{"formula": "MgHgZn2Se4", "sg": "I-42m, tetragonal", "xc": "PBEsol", "remark": "without LO-TO splitting", "highest-frequency Γ mode without LO–TO splitting [cm-1]": 303}
{"formula": "silicon(IV) selenide (SiSe2)", "sg": "I-42d, tetragonal", "xc": "HSE06+BSE", "electron–hole binding energy of the lowest direct excitonic state [eV]": 0.283, "lowest bright exciton energy [eV]": 3.233, "refractive index at 589 nm including excitonic effects": 2.713}
{"formula": "strontium scandate (SrSc2O4)", "sg": "Pnma, orthorhombic", "xc": "r2SCAN", "crystal density [g cm⁻³]": 4.598, "mean nearest-neighbor separation [Å]": 2.163, "lattice parameter a [Å]": 9.697, "b [Å]": 3.186, "c [Å]": 11.29, "avg. distance from Sc to its 6 NNs [Å]": 2.140, "experimental value": "density 4.59 g/cm³"}
{"formula": "gamma-germanium(II) telluride", "sg": "Pnma, orthorhombic", "xc": "PBEsol", "max. Γ phonon freq. (computed cell) [cm-1]": 177.9}
{"formula": "YRuIr", "sg": "Imma, orthorhombic", "case": "-1.5% biaxial strain in the (001) plane", "xc": "r2SCAN", "DOS near E_F (about ±0.2 eV) [states/eV per atom]": 0.902, "strain energy [meV atom⁻¹]": 5.379, "⟨σ_∥⟩ (tension positive) [GPa]": -3.260}
{"formula": "GaAlAsN", "sg": "P3m1", "xc": "r2SCAN", "crystal density [g cm⁻³]": 4.704, "mean nearest-neighbor separation [Å]": 2.110, "lattice parameter a [Å]": 3.576, "c [Å]": 11.83, "mean bond length between the N site and its 4 nearest neighbours [Å]": 2.072}
{"formula": "La3BiO6", "sg": "R-3", "xc": "SCAN+rVV10", "volume per atom [A^3/atom]": 17.9}
{"formula": "gallium monosulfide (GaS)", "sg": "R-3m, rhombohedral", "xc": "HSE06+D3(BJ)", "calculated bandgap [eV]": 2.25, "experimental value": "GaS (3-layer polytype, R-3m): band gap 2.55 eV (film, room-temperature photoluminescence)"}
{"formula": "GeSi3", "sg": "P-4m2", "case": "+4.5% shear strain between [100] and [001]", "xc": "r2SCAN", "mean nearest-neighbor separation [Å]": 2.351, "min. Ge–1NN distance [Å]": 2.371, "distance from Ge to its farthest first-shell neighbor [Å]": 2.419}
{"formula": "alpha-anhydrous cadmium sulfate", "xc": "PBEsol", "calculated bandgap [eV]": 3.27}
{"formula": "La4Pd2Zn2BC", "sg": "I4/mmm, tetragonal", "case": "+1.2% uniaxial strain along [100]", "xc": "r2SCAN", "DOS near E_F (about ±0.2 eV) [states/eV per atom]": 0.582, "strain energy [meV atom⁻¹]": 0.550, "uniaxial stress (+ tensile, − compressive) [GPa]": 0.619}
{"formula": "Cu3Au-type NbIr3", "case": "+1% uniaxial strain along [110]", "xc": "PBEsol", "DOS near E_F (about ±0.2 eV) [states/eV per atom]": 0.398, "average band velocity magnitude at E_F [10⁵ m/s]": 6.072, "strain energy [meV atom⁻¹]": 2.535, "uniaxial stress (+ tensile, − compressive) [GPa]": 5.491}
{"formula": "BaAgP", "sg": "P63/mmc, hexagonal", "xc": "optB88-vdW", "calculated direct gap E_g,dir [eV]": 0.160}
{"formula": "La3CuSnSe7", "sg": "P63, hexagonal", "case": "-4.5% uniaxial strain along [11-20]", "xc": "HSE06", "calculated direct gap E_g,dir [eV]": 2.058}
{"formula": "SnZnSe2", "sg": "R3m, rhombohedral", "xc": "rVV10", "remark": "without LO-TO splitting", "highest-frequency Γ mode without LO–TO splitting [cm-1]": 224}
{"formula": "AlBN2", "sg": "P-4m2, tetragonal", "case": "at 5 GPa", "xc": "HSE06", "calculated bandgap [eV]": 4.42}
{"formula": "cubic cadmium(II) selenide", "sg": "F-43m, cubic", "case": "-2% biaxial strain in the (110) plane", "xc": "PET-OMat-S (machine-learned potential)", "volume per atom [A^3/atom]": 29.3, "experimental value": "unstrained CdSe (P63mc): volume 28.05 Å³/atom (diffraction)"}
{"formula": "GaMoO4F", "sg": "P4/nmm, tetragonal", "case": "at 4 GPa", "xc": "GW (G0W0@HSE06)", "calculated direct gap E_g,dir [eV]": 6.128}
{"formula": "YScGaN3", "sg": "P3m1", "case": "+1% uniaxial strain along [1-100]", "xc": "r2SCAN", "strain energy [meV atom⁻¹]": 0.583, "uniaxial stress (+ tensile, − compressive) [GPa]": 1.546}
{"formula": "Au6InSn", "sg": "Fm-3m, cubic", "xc": "rev-vdW-DF2", "remark": "doubtful: it includes the strain energy of another functional's geometry", "formation energy from the elements [eV per atom]": 0.00}
{"formula": "Mg2Au4Se5S3", "sg": "P1", "xc": "PBEsol0", "energy of mixing ΔE_mix (reference states: MgAu2Se4 and MgAu2S4, both in space group I41/a) [meV atom⁻¹]": 4.545}
{"formula": "In2GaTe2Se", "sg": "P-3m1, trigonal", "case": "-1.5% biaxial strain in the (11-20) plane", "xc": "optPBE-vdW", "remark": "doubtful", "DOS near E_F (about ±0.2 eV) [states/eV per atom]": 0.451}
{"formula": "SrGaPO", "sg": "P3m1", "xc": "TM", "volume per atom [A^3/atom]": 19.4}
{"formula": "CoAuBi3", "sg": "P21/m, monoclinic", "case": "+2% biaxial strain in the (001) plane, other dimensions held", "xc": "r2SCAN", "mean nearest-neighbor separation [Å]": 2.754, "min. Bi–1NN distance [Å]": 2.687, "distance from Bi to its farthest first-shell neighbor [Å]": 3.065}
{"formula": "Hf3VC2N2", "sg": "P4mm", "xc": "PBEsol+DMFT", "largest paramagnetic-state d-shell local moment at long times [μB]": 1.991, "maximum equal-time d-shell moment [μB]": 2.409}
{"formula": "NiSn2", "sg": "Fm-3m", "xc": "HISS", "calculated bandgap [eV]": 0.00}
{"formula": "Cr2MoMn", "sg": "R-3m, rhombohedral", "xc": "MACE-MPA-0 (machine-learned potential)", "θ_D^el [K]": 502.9}
{"formula": "SrAuP", "sg": "P-6m2, hexagonal", "xc": "PBEsol", "θ_D^el [K]": 263.8}
{"formula": "SrAuAs", "sg": "P63/mmc, hexagonal", "xc": "MS-B86bl", "formation energy from the elements [eV per atom]": -0.98}
{"formula": "ZrHf2S2Se4", "sg": "P-3m1", "xc": "r2SCAN+rVV10", "average electron effective mass [m₀]": 0.51}
{"formula": "La2PtCu", "sg": "Amm2, orthorhombic", "xc": "PBEsol", "K_0 [GPa]": 72}
{"formula": "RbTlS", "sg": "R3m", "xc": "r2SCAN", "volume per atom [A^3/atom]": 34.4}